First-principles data

Crystal & Symmetry & System & Functional & Remark & Highest optical phonon frequency at Γ [cm-1] & experiment \\
\hline
Zr6CuIn & Pm-3 & - & HSE06 hybrid DFT & without LO-TO splitting & 252 & - \\
Sr2AuGa3 & P-6m2 & - & SevenNet-0 (machine-learned potential) & without LO-TO splitting & 167 & - \\
CaF2 & Fm-3m & - & DFT (PBEsol) & without LO-TO splitting & 320 & highest zone-centre phonon = 323 cm⁻¹ (fluorite, single crystal, 300 K, Raman spectroscopy) \\
W2Ag & Fmmm & - & PET-OMAD-S (machine-learned potential) & without LO-TO splitting & 182 & - \\
LaNiAgGa & R3m & on the lattice of LaNiCuGa & r2SCAN meta-GGA & without LO-TO splitting & 235 & - \\
Sc$_2$RhPt & P4/mmm, No. 123 & - & DFT (PBEsol) & without LO-TO splitting & 311 & - \\
Ga$_3$BP$_4$ & R3m, No. 160 & - & DFT (PBEsol) & without LO-TO splitting & 717 & - \\
NiAu & P4/nmm, No. 129 & pressure: 8 GPa & DFT (PBEsol) & without LO-TO splitting & 258 & - \\